Calculated properties

1. Co5Fe2 in I4/mmm, -0.5% biaxial strain in the (001) plane: r2SCAN net magnetization 2.1 μ_B/atom
2. NiFe4 in Fmmm, +2% biaxial strain in the (001) plane, other dimensions held: WC net magnetization 2.1 μ_B/atom [experiment: unstrained Fe0.8Ni0.2 (alloy): saturation moment per atom 2.22 μB]
3. FeRbF3 in Pm-3m: r2SCAN (remark: not the ground state) net magnetization 0.0 μ_B/atom [experiment: FeRbF3 (phase not stated): saturation moment per atom 0.103 μB (1.46 K, weak spontaneous moment)]
4. NbVO4 in Pbcn: PBEsol net magnetization 0.3 μ_B/atom
5. ZrHf2Dy in Pmm2: PBEsol net magnetization 1.2 μ_B/atom
6. AlFe3Si in Pm-3m: PBE net magnetization 1.0 μ_B/atom
7. PdPtFe in P3m1: r2SCAN (remark: not the ground state) net magnetization 1.3 μ_B/atom
8. FeNi in R-3m, -0.8% biaxial strain in the (0001) plane: PBE net magnetization 1.6 μ_B/atom [experiment: unstrained Fe0.5Ni0.5 (alloy, Fm-3m): saturation moment per atom 1.69 μB (experimental value quoted from Swartzendruber et al.)]
9. TaTiO4 in Cmmm, at 7.5 GPa: PBEsol net magnetization 0.0 μ_B/atom
10. TiVCl6 in P-31m, -0.8% uniaxial strain along [0001]: PBE+D3(BJ) net magnetization 0.2 μ_B/atom
11. NiCoFe2 in P4/mmm: PBEsol net magnetization 1.9 μ_B/atom
12. Ni2Na6O5 in P4_2/mnm: PBE+U net magnetization 0.0 μ_B/atom